{"formula": "body-centered cubic Ni", "experiment": "Ni (Fm-3m): band gap 0 eV (a metal, no gap)", "xc": "RPBE", "computed Eg [eV]": 0.00}
{"formula": "SiO2", "sg": "I-4", "experiment": "SiO2 (P3221): volume 12.55 Å³/atom (diffraction)", "xc": "PBEsol+D3(BJ)", "volume [Å³/atom]": 15.5}
{"formula": "Tl2Ga3InP6", "sg": "P-4m2", "xc": "PBE0@PBE", "computed smallest direct gap [eV]": 1.763}
{"formula": "Pb2SiC", "sg": "Pmm2", "case": "-2.4% uniaxial strain along [001]", "xc": "SCAN", "average DOS within approximately ±0.2 eV of the Fermi level [states/eV per atom]": 0.329, "avg. Fermi velocity vF [10⁵ m/s]": 9.144}
{"formula": "GeBi2Te4", "case": "two-dimensional (2D) nanosheet", "xc": "r²SCAN", "minimum optical phonon frequency ω_min at the Γ point (imaginary modes negative) [1/cm]": 16.34}
{"formula": "MgCu3O4", "sg": "P3m1", "xc": "GGA-PBEsol", "volume [Å³/atom]": 11.3}
{"formula": "Zn3Mg2O5", "sg": "R-3m", "case": "at 3 GPa", "xc": "SevenNet-0 (machine-learned potential)", "volume [Å³/atom]": 9.8}
{"formula": "zinc blende SiC", "case": "+0.5% biaxial strain in the (111) plane", "experiment": "unstrained SiC (F-43m): volume 10.35 Å³/atom (diffraction)", "xc": "DFT-LDA", "volume [Å³/atom]": 10.2}
{"formula": "NbH", "sg": "I4/mmm", "case": "+0.75% biaxial strain in the (001) plane", "xc": "r²SCAN", "lattice strain perpendicular to the (001) planes [%]": -0.596}
{"formula": "MgSiN2", "sg": "P3m1", "xc": "GGA-PBEsol", "remark": "doubtful", "hole conductivity effective mass (directional harmonic mean) [m_e]": 0.961}
{"formula": "KCuO", "sg": "I4/mmm", "xc": "r²SCAN", "remark": "doubtful", "hole conductivity effective mass (directional harmonic mean) [m_e]": 4.655}
{"formula": "CrZrHf2C4", "sg": "C2/m", "xc": "vdW-DF-C09", "remark": "doubtful: it includes the strain energy of another functional's geometry", "formation energy from the elements [eV per atom]": -0.66}
{"formula": "ZnMg3O4", "sg": "Pm-3m", "case": "+2% biaxial strain in the (001) plane", "xc": "r²SCAN", "remark": "doubtful", "minimum optical phonon frequency ω_min at the Γ point (imaginary modes negative) [1/cm]": 185.4}
{"formula": "HfZrSn2O6", "sg": "R3m", "xc": "GGA-PBEsol", "C13 [GPa]": 77.24, "C33 [GPa]": 143.6, "C44 [GPa]": 43.13}
{"formula": "MoSSe", "case": "sheet, +3% biaxial strain in its plane", "xc": "PET-OMat-S (machine-learned potential)", "minimum optical phonon frequency ω_min at the Γ point (imaginary modes negative) [1/cm]": 119.1}
{"formula": "HfSi2C3", "sg": "P3m1", "xc": "DFT-LDA", "computed Eg [eV]": 0.96}
{"formula": "θ-TaN", "sg": "P-6m2", "xc": "GGA-PBEsol", "remark": "without LO-TO splitting", "highest-frequency Γ mode without LO–TO splitting [1/cm]": 554}
{"formula": "SnCdW6Se6", "sg": "P-6", "xc": "PET-OMat-S (machine-learned potential)", "C44 [GPa]": 19.56}
{"formula": "Sn8S7Se", "sg": "P2/m", "xc": "GGA-PBEsol", "volume [Å³/atom]": 24.0}
{"formula": "Zn3Cd2S5", "sg": "R3m", "case": "+3.6% biaxial strain in the (0001) plane, other dimensions held", "xc": "GGA-PBE", "computed smallest direct gap [eV]": 1.182}
{"formula": "SnCs2I6 double perovskite", "xc": "rVV10", "remark": "without LO-TO splitting", "highest-frequency Γ mode without LO–TO splitting [1/cm]": 145}
{"formula": "Al8P7N", "sg": "R3m", "xc": "GGA-PBE", "volume [Å³/atom]": 19.5}
{"formula": "SnZrS4", "sg": "P-3m1", "xc": "PBE+D3(BJ)", "formation energy from the elements [eV per atom]": -1.11}
{"formula": "TiNbSi4", "sg": "Amm2", "case": "+3% uniaxial strain along [001]", "xc": "GGA-PBEsol", "average DOS within approximately ±0.2 eV of the Fermi level [states/eV per atom]": 0.447, "strain energy per atom [meV atom⁻¹]": 6.670, "axial stress under uniaxial loading (tensile positive) [GPa]": 4.887}